Simulation summary

2H-SiC (P63mc), +0.75% biaxial strain in the (0001) plane / PET-OMat-S (machine-learned potential) (remark: without LO-TO splitting) / highest-frequency Γ mode without LO–TO splitting 798 cm^-1; vs experiment: unstrained SiC (3C (zinc blende), F-43m): highest zone-centre phonon = 797.5 cm⁻¹ (292 K, FTIR reflectance)